AlB2-type YSi2 by PET-OMAD-S (machine-learned potential) -> bulk modulus 86 GPa
orthorhombic Sn2Au2CuAg3 [Amm2] by PET-OMat-S (machine-learned potential) -> bulk modulus 83 GPa
trigonal GaInN2 [P3m1], cell parameters taken from InAlN2 by LDA -> bulk modulus 194 GPa
cubic ZnCd3Se4 [P-43m] by LDA -> bulk modulus 64 GPa
rock-salt VC by PBEsol -> bulk modulus 324 GPa
orthorhombic AlInPSb [Pmm2] by PET-OMat-S (machine-learned potential) -> bulk modulus 53 GPa
B1 KF by PW91 -> bulk modulus 30 GPa; vs measured: bulk modulus 34.2 GPa (4.2 K)
monoclinic ZrSn2GeS4Se4 [C2] by PET-OMAD-S (machine-learned potential) -> bulk modulus 15 GPa
cubic perovskite RuBaO3 [Pm-3m], under 4 GPa pressure by MACE-MPA-0 (machine-learned potential) -> bulk modulus 181 GPa
rock-salt GeSe [Fm-3m] by SevenNet-0 (machine-learned potential) -> bulk modulus 63 GPa; vs measured: GeSe (Pnma): bulk modulus 37.9 GPa
Pb2ZrTiO6 [Pmm2], started as Pmm2 by MACE-MPA-0 (machine-learned potential) (remark: doubtful: the cell is unstable against strain in DFT) -> bulk modulus 64 GPa; vs measured: PbZr0.5Ti0.5O3 (alloy): bulk modulus 76 GPa (ceramic, sample possibly porous)
cubic In4AsSb3 [P-43m] by PBEsol -> bulk modulus 45 GPa
rhombohedral CdMnC2O6 [R-3] by PBEsol -> bulk modulus 106 GPa
rhombohedral Ge9Si [R3m] by MACE-MPA-0 (machine-learned potential) -> bulk modulus 75 GPa
tetragonal Zn4SeTe3 [P4mm] by LDA -> bulk modulus 25 GPa
orthorhombic In4PAs2Sb [Pmm2] by PBE -> bulk modulus 47 GPa